Crystal, Space group, Case, experiment, Functional, Remark, Result
inverse spinel magnesium gallate, "Imma, No. 74", "Ga_Mg[0], 28-atom supercell, referenced to the pure elements", -, MACE-MPA-0 (machine-learned potential), -, E_form 2.4 eV
trigonal NbTiBa2S6(10-10) slab, "P-3m1, No. 164", 5.8 Å slab, -, DFT-PBE, -, vacuum work function 3.4 eV
NaCrS2, R-3m, "P substituting for S, under -3% of biaxial strain in the (0001) plane, 1 in 14", -, WC, doubtful: it includes the strain energy of another functional's geometry, substitution energy E_sub 2.1 eV
C54 titanium digermanide(100) slab, "Fddd, No. 70", 5.1 Å slab, -, PW91, -, vacuum work function 4.7 eV
rhombohedral AlIn2ScO6, "R3, No. 146", "v_Al[0], 40-atom host supercell", -, DFT-PBEsol, -, average outward movement of the atoms coordinating the defect site 0.211 Å; maximum host-atom displacement Δr_max 0.272 Å
alpha-NaFeO2-type potassium bismuth sulfide(11-20) slab, -, 12.3 Å slab, "KBiS2 (R-3m): optical gap = 1.55 eV (at room temperature, by diffuse reflectance, on a powder)", RPBE, -, computed energy gap 1.8 eV
monoclinic SiGe3O8, "C2, No. 5", -, -, DFT-PBE, -, average distance d_avg from Si to the 4 nearest atoms 1.636 Å; average distance d_avg from Ge to the 4 nearest atoms 1.763 Å
cubic Sn3SiC4, "P-43m, No. 215", -, -, MACE-MPA-0 (machine-learned potential), -, heat of formation 0.5 eV/atom